Computed values

- SnPbPAs [R3m, rhombohedral]: GGA-PBE mean atomic volume 30.1 Å³/atom
- antifluorite Li2Te [Fm-3m]: rSCAN mean atomic volume 23.2 Å³/atom [experiment: volume 22.93 Å³/atom (diffraction)]
- ScGa2AlO6 [R3]: GGA-PBE average electron effective mass 0.36 mₑ
- Ge₃ZrO₈ [Cmmm, orthorhombic]: PW91 calculated VBM–CBM gap 0.00 eV
- CsGeClI2 [Pmmm]: GGA-PBEsol mean atomic volume 36.2 Å³/atom
- TiN, -4.5% biaxial strain parallel to (001), zero out-of-plane strain: MEAM (force field) energy relative to the unstrained structure 102.4 meV atom⁻¹, mean in-plane stress (negative in compression) -43.17 GPa
- ordered Si₀.₅Ge₀.₅ [P3m1, trigonal], uniaxial strain ε = -0.5% along [11̄00]: PET-OMat-S+D3(BJ) (machine-learned potential) mean atomic volume 21.2 Å³/atom
- FePd [P63/mmc]: GGA-PBE average DOS within approximately ±0.2 eV of the Fermi level 0.775 states/eV per atom, average electron speed at the Fermi level 3.784 10⁵ m/s, spin polarization around the Fermi energy -63.82 %, largest atomic spin magnetic moment 2.971 μB [experiment: FePd (P4/mmm): ordered moment 3.01 μB (powder, for Fe, neutron diffraction at room temperature)]